First-principles data

crystal	symmetry	case	method	remark	result	experiment
ordered W₀.₂₅Mo₀.₇₅	No. 225	(110) surface, 8.9 Å thin film	r2SCAN+SOC	-	work function Φ 4.70 eV	-
PtAg₇	No. 225	-	DFT-r2SCAN	-	lattice constant a 8.147 Å	-
Te (tellurium)	No. 152	In_Te defect, site fraction 1/27	vdW-DF	doubtful: it includes the strain energy of another functional's geometry	substitution energy E_sub 0.25 eV	-
VSnS2Se2	Pm	-	r2SCAN+D3(BJ)	-	lattice constant a 6.405 Å; cell parameter along the b axis 3.524 Å; unit-cell edge length c 11.80 Å; conventional-cell β 90.61 deg	-
LiZrMn₂Se₆	No. 164	Zrᵢ× defect, 30-site supercell	rVV10	-	density of states within about 0.4 eV of the Fermi energy 0.583 states/eV per atom; electron spin polarization in an energy window around E_F 6.03 %; M_tot per cell 20.77 μB; largest atomic spin magnetic moment 3.945 μB	-
ScHfRuNi	No. 216	Mn_Ru defect, site fraction 1/8	DFT-PBEsol	-	density of states within about 0.4 eV of the Fermi energy 0.649 states/eV per atom	-
ScHfMo4	F-43m	neutral Hf-on-Sc antisite, 24-atom cell, from the pure elements	DFT-HSE06	doubtful: it includes the strain energy of another functional's geometry	formation energy -0.66 eV	-
PbZn2CdSSe3	Pmm2	-	DFT-PBEsol	-	calculated electronic band gap 0.89 eV	-
WRuCu₂Al₆	No. 38	W_Cu× defect (14-fold site), 30-site supercell	DFT-HSE06	-	density of states within about 0.4 eV of the Fermi energy 0.299 states/eV per atom	-
TlFeBr3	Pnma	(001) surface, 7.5 Å film	DFT-HSE06	-	calculated electronic band gap 3.62 eV	-
Ni₂AuInSb	No. 156	-	MACE-MPA-0 (machine-learned potential)	-	enthalpy of formation -0.17 eV per atom	-
CsCl-type TiRu	-	Si_Ti defect, site fraction 1/16	DFT-HSE06	doubtful: it includes the strain energy of another functional's geometry	substitution energy E_sub -0.40 eV	-
V₂NbWTe₈	No. 25	-	DFT-HSE06	doubtful: the cells may be in different spin or electronic states, so their differences needn't come from the stated change	density of states within about 0.4 eV of the Fermi energy 0.248 states/eV per atom; electron spin polarization in an energy window around E_F 1.66 %; largest atomic spin magnetic moment 1.912 μB	-
YSbS₃	No. 11	Si_Sb defect, site fraction 1/6	DFT-PBEsol	-	calculated energy gap between occupied and unoccupied states 0.178 eV	-
NbCo₂	No. 194	(101̄0) surface, 4.1 Å thin film	DFT-PBEsol	-	average nearest-neighbor distance ⟨d_NN⟩ 2.373 Å; film thickness measured between the outermost atomic centers 2.763 Å; minimum interatomic distance 2.289 Å	-
La2MoO6	I41/acd	Pt substituting for Mo, 1 in 4	DFT-r2SCAN	-	calculated widest gap in the density of states around E_F 0.735 eV; calculated energy gap between occupied and unoccupied states 0.401 eV	La2MoO6 (I41/acd): optical gap = 3.65 eV (at an unstated temperature, by reflection spectroscopy, on a powder)
YAgIn₅	No. 123	-	DFT (LDA)	-	density of states within about 0.4 eV of the Fermi energy 0.432 states/eV per atom	-
Mg₃Y₃Ir₂Zn	No. 157	Znᵢ× defect, 27-atom supercell, elemental reference states	r2SCAN+SOC	doubtful: it includes the strain energy of another functional's geometry	formation energy 1.67 eV	-
Y₄P₃Se	No. 139	Hf_Y defect (next to 5 P and 1 Se), site fraction 1/16	r2SCAN+SOC	-	substitution energy E_sub 1.62 eV	-
alpha-silver aluminate	-	Sb_Al defect, site fraction 1/16	DD-r2SCANH	-	calculated widest gap in the density of states around E_F 2.156 eV; calculated energy gap between occupied and unoccupied states 0.000 eV	undoped AgAlO2 (3-layer polytype, R-3m): band gap = 3.2 eV (powder, diffuse reflectance)
Ti6Al2P	P-62m	-	PET-OMat-S (machine-learned potential)	-	volume 16.4 Å3/atom	-
MgBe₇C₄	No. 215	-	r2SCAN+D3(BJ)	-	electron band mass 0.29 m0	-
Co₃Si	No. 63	(001) surface, 7.3 Å thin film	DFT-r2SCAN	-	work function Φ 4.74 eV	-
MgCrO₄ (magnesium chromate)	No. 12	Va_Mg× defect (site 2 of 2), 24-site supercell	SCAN	-	calculated energy gap between occupied and unoccupied states 0.485 eV	-